Calculated properties

vacancy-ordered double perovskite rubidium hexachloroplatinate by DFT (PBE) => calculated widest gap near the Fermi level 2.888 eV, calculated gap between filled and empty levels 1.835 eV
Ga2AlAs3 (space group Cm), neutral oxygen interstitial defect (O_i), biaxial ε∥ = -1.6% in (10-10) ({211} in cubic indices), 24 atoms/cell by DFT (PBE) => calculated widest gap near the Fermi level 0.632 eV, calculated gap between filled and empty levels 0.632 eV
Ge3Si3N8 (space group R-3m) by HSE06@PBE => calculated widest gap near the Fermi level 2.807 eV, calculated gap between filled and empty levels 2.807 eV
Li2PtH4 (space group I4/mmm) by DFT (r2SCAN) => calculated widest gap near the Fermi level 2.219 eV, calculated gap between filled and empty levels 2.219 eV
ZnWO4 (space group P2/c) by B3LYP => calculated widest gap near the Fermi level 4.593 eV, calculated gap between filled and empty levels 4.593 eV
InGaO2, cadmium atom occupying an indium lattice site (Cd_In) in a sheet, 25% Cd substitution by hybrid DFT (HSE06) (remark: doubtful: differences from other cells or methods may come from unequal k-meshes, smearings or other settings) => calculated widest gap near the Fermi level 0.963 eV, net spin moment of the cell 0.500 μB, largest spin moment on one atom 0.162 μB
CsGaS2-mC16 by HSE06@PBE => calculated widest gap near the Fermi level 4.116 eV, calculated gap between filled and empty levels 4.116 eV
Li2TaNbO6 (space group R3), tungsten atom occupying a tantalum lattice site (W_Ta), on 1 of 4 sublattice sites by r²SCAN+rVV10 => calculated widest gap near the Fermi level 3.143 eV, calculated gap between filled and empty levels 0.000 eV
LuSi2NbO8 (space group I-4m2) by HSEsol => calculated widest gap near the Fermi level 4.326 eV, calculated gap between filled and empty levels 4.326 eV
MgZn5O6 (space group Cm), neutral vacant zinc site (Va_Zn) (site 2 of 5), supercell size: 36 atoms by DFT (PBE) (remark: doubtful: the moment doesn't fit the electron count, so bands are partly filled on this k-mesh) => calculated widest gap near the Fermi level 1.293 eV, calculated gap between filled and empty levels 0.000 eV
fluorite-type strontium chloride by r²SCAN+rVV10 => calculated widest gap near the Fermi level 5.866 eV, calculated gap between filled and empty levels 5.866 eV; vs observed: band gap 7.5 eV (Cl K and L2)
ZrPtS4 (space group P3m1), chlorine atom occupying a sulfur lattice site (Cl_S) (site 2 of 4), 25% Cl substitution by PBE+D3(BJ) => calculated widest gap near the Fermi level 0.460 eV, calculated gap between filled and empty levels 0.000 eV